{"compound": "SrPtCu2", "space_group": "R3m", "method": "r²SCAN", "strontium electric field gradient (Vzz) [×10²¹ V/m²]": -8.91, "Sr quadrupolar asymmetry parameter ηQ": 0.00, "abs(CQ) for Sr [MHz]": 65.7, "position of the highest-frequency peak in the strontium NQR spectrum [MHz]": 11.0}
{"compound": "LaPd5InP2", "space_group": "P4/mmm", "method": "r²SCAN", "5s orbital population per In atom (occupied states)": 1.2, "centroid of the occupied In 5s PDOS (EF = 0) [eV]": -6.27, "5p orbital population per In atom (occupied states)": 2.0, "centroid of the occupied In 5p PDOS (EF = 0) [eV]": -3.65, "3p orbital population per P atom (occupied states)": 3.5, "centroid of the occupied P 3p PDOS (EF = 0) [eV]": -4.70}
{"compound": "VSn", "space_group": "I4/mmm", "method": "r²SCAN", "G [GPa]": 59.7, "modulus of elasticity [GPa]": 146, "Poisson's ratio": 0.22, "ρ [g/cm³]": 7.18, "modulus of hydrostatic compression [GPa]": 87.1, "universal anisotropic index": 0.09}
{"compound": "SrPdAgGa2", "space_group": "P4/nmm", "method": "r²SCAN", "Sr 4d projected DOS at the Fermi level (states/eV per Sr atom)": 0.48, "Pd 4d projected DOS at the Fermi level (states/eV per Pd atom)": 0.27, "Ag 4d projected DOS at the Fermi level (states/eV per Ag atom)": 0.076, "Ga 4s projected DOS at the Fermi level (states/eV per Ga atom)": 0.058, "Ga 4p projected DOS at the Fermi level (states/eV per Ga atom)": 0.64}
{"compound": "Sc4AsS4", "space_group": "I4/m", "method": "r²SCAN", "3d orbital population per Sc atom (occupied states)": 1.8, "4s orbital population per As atom (occupied states)": 1.6, "centroid of the occupied As 4s PDOS (EF = 0) [eV]": -10.65, "4p orbital population per As atom (occupied states)": 4.0, "centroid of the occupied As 4p PDOS (EF = 0) [eV]": -2.25, "3p orbital population per S atom (occupied states)": 4.8}
{"compound": "NaPbCuF6", "space_group": "P312", "method": "r²SCAN", "formation energy from the elements [eV/atom]": -2.30}
{"compound": "BaCu5Ga7", "space_group": "Imm2", "method": "r²SCAN", "optical reflectivity R at 450 nm [%]": 67, "optical reflectivity R at 550 nm [%]": 69, "optical reflectivity R at 633 nm [%]": 70, "optical reflectivity R at 650 nm [%]": 70}
{"compound": "SrCuAtO6", "space_group": "P312", "method": "r2SCAN+U", "3d orbital population per Cu atom (occupied states)": 8.9, "normalized first moment of the occupied Cu 3d projected density of states about the VBM [eV]": -4.42, "6p orbital population per At atom (occupied states)": 1.5, "normalized first moment of the occupied At 6p projected density of states about the VBM [eV]": -5.21, "2p orbital population per O atom (occupied states)": 5.0, "normalized first moment of the occupied O 2p projected density of states about the VBM [eV]": -2.02}
{"compound": "La3NiPt2", "space_group": "Pnma", "method": "r²SCAN", "intraband plasma frequency [eV]": 1.97, "Fermi-surface rms average of vF [×10⁵ m/s]": 2.37, "bulk resistivity × electron mean free path [×10⁻¹⁶ Ω m²]": 32.9, "lowest plasma frequency ωp [eV]": 1.48, "maximum plasma frequency [eV]": 2.55, "resistivity × MFP along the best axis [×10⁻¹⁶ Ω m²]": 20.7}
{"compound": "Au5Zn4Ge", "space_group": "P4/mmm", "method": "r²SCAN", "V/N [Å³ per atom]": 16.2}
{"compound": "AgInGa4Te8", "space_group": "C2", "method": "r2SCAN+rVV10", "hole effective mass at 4° from the normal to the bc plane [m_e]": 0.35, "effective hole mass parallel to b [m_e]": 0.70, "hole effective mass at 4 degrees from the crystallographic c direction [m_e]": 1.4}
{"compound": "La8PdZn2", "space_group": "C2/m", "method": "r²SCAN", "3d orbital population per Zn atom (occupied states)": 9.9, "centroid of the occupied Zn 3d PDOS (EF = 0) [eV]": -7.07}
{"compound": "Ni2VTe3", "space_group": "P2_1/m", "method": "r2SCAN+rVV10", "largest sphere-integrated spin magnetic moment [μ_B]": 1.23}
{"compound": "TaW5Mo6", "space_group": "Immm", "method": "r²SCAN", "44 component of the elastic stiffness tensor in Voigt notation [GPa]": 122, "55 component of the elastic stiffness tensor in Voigt notation [GPa]": 170, "66 component of the elastic stiffness tensor in Voigt notation [GPa]": 122}
{"compound": "LiCl2", "space_group": "P-1", "method": "HSE06", "calculated band gap Eg [eV]": 4.15}
{"compound": "Tl2CuBr3Cl", "space_group": "Immm", "method": "r2SCAN+rVV10", "modulus of the Cu atomic spin moment with SO coupling [μ_B]": 0.45}
{"compound": "RhPd2Be3", "space_group": "P4/mmm", "method": "r²SCAN", "N(EF) [per eV per atom]": 0.13}
{"compound": "La2Zn2InGa", "space_group": "P3m1", "method": "r²SCAN", "intraband plasma frequency [eV]": 1.33, "Fermi-surface rms average of vF [×10⁵ m/s]": 4.02, "bulk resistivity × electron mean free path [×10⁻¹⁶ Ω m²]": 134, "lowest plasma frequency ωp [eV]": 0.74, "maximum plasma frequency [eV]": 1.54, "resistivity × MFP along the best axis [×10⁻¹⁶ Ω m²]": 104}
{"compound": "Mg2Ag2In", "space_group": "C2/c", "method": "r²SCAN", "ratio of absorption cross-section to particle volume for a small sphere suspended in water at wavelengths of 400 to 700 nm [μm²/μm³]": 9.0, "ratio of absorption cross-section to particle volume for a small sphere suspended in water at wavelengths of 700 to 1350 nm [μm²/μm³]": 4.0}
{"compound": "WMo2Te4Se2", "space_group": "P3m1", "method": "HSE06", "calculated smallest direct band-gap energy Eg,dir [eV]": 0.87, "calculated band gap in the presence of spin-orbit coupling [eV]": 0.71, "calculated Eg^dir (with SOC) [eV]": 0.71}
{"compound": "KTl3In2Br6", "space_group": "C2/m", "method": "r2SCAN+rVV10", "abs(CQ) for In [MHz]": 5.04, "position of the highest-frequency peak in the indium NQR spectrum [MHz]": 0.781}
{"compound": "Tl2CdF8", "space_group": "C2/m", "method": "r²SCAN", "effective mass of holes in the a direction [m_e]": 1.7, "effective hole mass parallel to b [m_e]": 4.5, "effective mass of holes along c* [m_e]": 37}
{"compound": "C13H21NO4S", "space_group": "C2", "method": "r2SCAN+rVV10", "ΔE_hull [meV per atom]": 177, "cohesive energy of the solid [eV/atom]": 4.48, "ρ [g/cm³]": 1.53}
{"compound": "CeVF6", "space_group": "C2/m", "method": "r2SCAN+U shifted to the HSE06 gap", "static index of refraction (electronic only)": 1.44, "ion-clamped dielectric constant": 2.08, "n(589 nm)": 1.45, "long-wavelength birefringence": 0.005, "589 nm birefringence": 0.005, "Abbe no.": 60}
{"compound": "moncheite (PtTe2)", "method": "r2SCAN+rVV10", "Pt 5d projected DOS at the Fermi level (states/eV per Pt atom)": 0.35, "Te 5s projected DOS at the Fermi level (states/eV per Te atom)": 0.039, "Te 5p projected DOS at the Fermi level (states/eV per Te atom)": 0.36}
{"compound": "MnCuAu2", "space_group": "Pmmn", "method": "r²SCAN", "intraband plasma frequency [eV]": 7.16, "Fermi-surface rms average of vF [×10⁵ m/s]": 9.01, "bulk resistivity × electron mean free path [×10⁻¹⁶ Ω m²]": 9.45, "lowest plasma frequency ωp [eV]": 6.73, "maximum plasma frequency [eV]": 7.63, "resistivity × MFP along the best axis [×10⁻¹⁶ Ω m²]": 8.55}
{"compound": "AgInS2", "space_group": "R3m", "experiment": "AgInS2 (R-3m): volume 19.76 Å³/atom (diffraction)", "method": "r²SCAN", "V/N [Å³ per atom]": 21.9}
{"compound": "Ti2VAl", "space_group": "P4/mmm", "method": "r²SCAN", "calculated band gap Eg [eV]": 0.00}
{"compound": "Ba2BeP2", "space_group": "Ibam", "method": "r2SCAN+rVV10", "G [GPa]": 23.6, "modulus of elasticity [GPa]": 60.1, "Poisson's ratio": 0.27, "ρ [g/cm³]": 4.34, "modulus of hydrostatic compression [GPa]": 44.3, "universal anisotropic index": 0.84}
{"compound": "Sc4CoRh2Ga", "space_group": "R-3m", "method": "r²SCAN", "cobalt electric field gradient (Vzz) [×10²¹ V/m²]": 0.61, "Co quadrupolar asymmetry parameter ηQ": 0.00, "abs(CQ) for Co [MHz]": 6.24, "position of the highest-frequency peak in the cobalt NQR spectrum [MHz]": 1.34, "rhodium electric field gradient (Vzz) [×10²¹ V/m²]": -0.84, "Rh quadrupolar asymmetry parameter ηQ": 0.00}
{"compound": "Sr2YWO6", "space_group": "P2_1/c", "method": "r2SCAN+U", "electron effective mass along b [m_e]": 0.68, "electron mass parallel to the a-axis [m_e]": 0.73, "electron effective mass perpendicular to the ab plane [m_e]": 30}
{"compound": "BaSrHg2Pb2", "space_group": "P3m1", "method": "HSE06", "calculated band gap in the presence of spin-orbit coupling [eV]": 0.00}